| compound | space group | case | functional | remark | cell volume per atom [Å^3/atom] | expt. |
|---|---|---|---|---|---|---|
| C1 Si6 Sn1 | No. 156 | at p = 5 GPa | r2SCAN | - | 18 | - |
| intermetallic NbNiCd | No. 216 | - | TM | - | 17 | - |
| ordered Sn$_{0.25}$Si$_{0.75}$O$_{2}$ | No. 12 | - | LDA | - | 9 | - |
| ordered Cd$_{0.75}$Zn$_{0.25}$Se$_{0.25}$Te$_{0.75}$ | No. 160 | -0.75% biaxial strain parallel to (10$\bar{1}$0) | HSE06 | - | 32 | - |
| hafnium vanadium nitride HfVN$_{2}$ | No. 59 | - | PBEsol | not the ground state; doubtful | 10 | - |
| Au3SF2 | Immm | +2.4% uniaxial strain along [100] | vdW-DF2 | - | 19 | - |
| B4 Ga1 P4 Sb1 | No. 82 | - | vdW-DF-cx | - | 15 | - |
| intermetallic Y$_{3}$Ir$_{2}$Au | No. 123 | - | MACE-MPA-0 (machine-learned potential) | - | 21 | - |
| barium platinum oxide Ba$_{3}$PtO$_{4}$ | No. 139 | +1% biaxial strain parallel to (001) | BEEF-vdW | - | 19 | - |
| silica | No. 72 | - | vdW-DF3-opt2 | - | 13 | SiO2 (P3221): volume = 13.03 Å³/atom (diffraction) |
| niobium pentoxide | No. 12 | - | r2SCAN+D3(BJ) | - | 17 | volume = 14.64 Å³/atom (diffraction) |
| Ga2S2Se | Imm2 | - | PBEsol | - | 22 | - |
| intermetallic TiPt$_{2}$ | No. 71 | - | TM | - | 15 | - |
| Cs3As | Fm-3m | - | HSE06 | - | 44 | Cs3As (P63cm): volume = 46.77 Å³/atom (293 K, diffraction) |
| Ti4Zn3Hg | I4/mmm | - | BEEF-vdW | - | 17 | - |
| titanium nickel platinum germanide Ti$_{4}$NiPt$_{3}$Ge$_{4}$ | No. 215 | - | PBEsol | - | 17 | - |
| MgCd4S5 | R3m | - | r2SCAN+rVV10 | - | 25 | - |
| Al3 As2 P1 | No. 156 | - | PET-OMat-S+D3(BJ) (machine-learned potential) | - | 22 | - |
| intermetallic NiAuIn | No. 74 | uniaxially strained by +2% along [010] | HISS+SOC | - | 18 | - |
| platinum silicide PtSi$_{2}$ | No. 225 | - | LDA | - | 16 | - |
| gadolinium indium oxide Gd$_{3}$InO | No. 115 | - | SevenNet-l3i5 (machine-learned potential) | - | 23 | - |
| zirconium tin platinum sulfide Zr$_{2}$Sn$_{2}$PtS$_{10}$ | No. 164 | at p = 0.5 GPa | rVV10 | - | 22 | - |
| Y3PtAg2 | P4/mmm | - | r2SCAN+SOC | - | 23 | - |
| intermetallic Cu$_{8}$Ga | No. 139 | - | r2SCAN+rVV10 | - | 12 | - |
| intermetallic TaCuPtPd | No. 119 | - | r2SCAN | - | 15 | - |
| ordered Mo$_{0.5}$W$_{0.5}$Ge$_{2}$ | No. 65 | at p = 3 GPa | WC | - | 15 | - |
| AlB2PAs2 | Imm2 | -1% uniaxial strain along [010] | r2SCAN | - | 16 | - |
| ordered Mo$_{0.25}$W$_{0.75}$ | No. 71 | - | PBEsol | - | 16 | - |
| calcium magnesium silver selenide CaMgAg$_{4}$Se$_{8}$ | No. 82 | - | r2SCAN+SOC | - | 23 | - |
| rock salt zirconium carbide | No. 225 | - | MACE-MPA-0 (machine-learned potential) | - | 13 | volume = 12.98 Å³/atom (298 K, diffraction) |
| ordered RbLiTe$_{0.5}$Se$_{0.5}$ | No. 74 | - | PET-OMat-S (machine-learned potential) | - | 30 | - |
| Ga3AlP2As2 | Fmm2 | - | PET-OMat-S (machine-learned potential) | - | 22 | - |